Crystal & Space group & Case & Method & Result & experiment \\
\hline
Si5GeN8 & #6 & (001) plane strained biaxially by -1.5% & r2SCAN & lattice constant a 7.545 Å; lattice constant b 2.890 Å; lattice constant c 7.721 Å; density 3.674 g/cm³; mean distance to the nearest neighbour 1.728 Å; shortest distance from Ge to its first shell of neighbours 1.790 Å & - \\
fcc copper & - & - & PBEsol & lattice constant a 3.555 Å; density 9.396 g/cm³; mean distance to the nearest neighbour 2.514 Å & a = 3.615 Å (fcc), density = 8.95 g/cm³ (300 K) \\
CaCuOS & #47 & - & PBE & lattice constant a 3.695 Å; lattice constant b 4.061 Å; lattice constant c 4.474 Å; density 3.752 g/cm³; mean distance to the nearest neighbour 2.261 Å; shortest distance from Cu to its first shell of neighbours 2.030 Å & - \\
AgPtCrF6 & #159 & - & PBE+U & lattice constant a 5.713 Å; lattice constant c 8.920 Å & - \\
RuIn3 & P42/mnm & - & r2SCAN & lattice constant a 7.030 Å; lattice constant c 7.307 Å; density 8.195 g/cm³; mean distance to the nearest neighbour 2.672 Å; shortest distance from In to its first shell of neighbours 2.655 Å; longest distance from In to its first shell of neighbours 2.787 Å & a = 6.995, c = 7.236 Å (powder X-ray diffraction) \\
SnSi3O8 & #12 & uniaxial [010] strain of -1% & PBE & lattice constant a 8.699 Å; lattice constant b 5.649 Å; lattice constant c 4.417 Å; density 5.066 g/cm³; mean distance to the nearest neighbour 1.808 Å; shortest distance from Sn to its first shell of neighbours 2.007 Å & - \\
MgZn4S4Se & #160 & - & PBEsol & lattice constant a 3.865 Å; lattice constant c 47.52 Å; density 3.996 g/cm³; mean distance to the nearest neighbour 2.342 Å; shortest distance from S to its first shell of neighbours 2.310 Å; longest distance from S to its first shell of neighbours 2.453 Å & - \\
CoCuGe2 & #31 & - & PBE & lattice constant a 3.531 Å; lattice constant b 5.422 Å; lattice constant c 5.916 Å; density 7.851 g/cm³; mean distance to the nearest neighbour 2.379 Å & - \\
BaPbSn2O6 & Amm2 & -1.6% biaxial strain in the (001) plane & PBE & lattice constant a 8.180 Å; lattice constant b 5.785 Å; lattice constant c 5.981 Å; density 7.954 g/cm³; mean distance to the nearest neighbour 2.174 Å; shortest distance from Pb to its first shell of neighbours 2.455 Å & - \\
ZrSnTe4 & #10 & uniaxial [001] strain of +1% & PBE+D3(BJ) & lattice constant a 6.313 Å; lattice constant b 3.914 Å; lattice constant c 7.424 Å; density 6.521 g/cm³; mean distance to the nearest neighbour 2.906 Å; shortest distance from Te to its first shell of neighbours 2.889 Å & - \\
TiPtSi & Pnma & -1% biaxial strain in the (010) plane & PBEsol & lattice constant a 6.239 Å; lattice constant b 3.816 Å; lattice constant c 7.252 Å; density 10.43 g/cm³; mean distance to the nearest neighbour 2.446 Å; shortest distance from Si to its first shell of neighbours 2.368 Å & TiPtSi (Pnma): a = 6.336, b = 3.802, c = 7.337 Å (powder XRD, on the paper's own axes) \\
Rb2PtS2 & #71 & uniaxial [100] strain of -3.6% & PBE & lattice constant a 3.553 Å; lattice constant b 7.485 Å; lattice constant c 10.07 Å; density 5.336 g/cm³; mean distance to the nearest neighbour 2.789 Å; shortest distance from Rb to its first shell of neighbours 3.422 Å & Rb2PtS2 (Immm): a = 3.64, b = 7.33, c = 9.87 Å (diffraction, on the paper's own axes) \\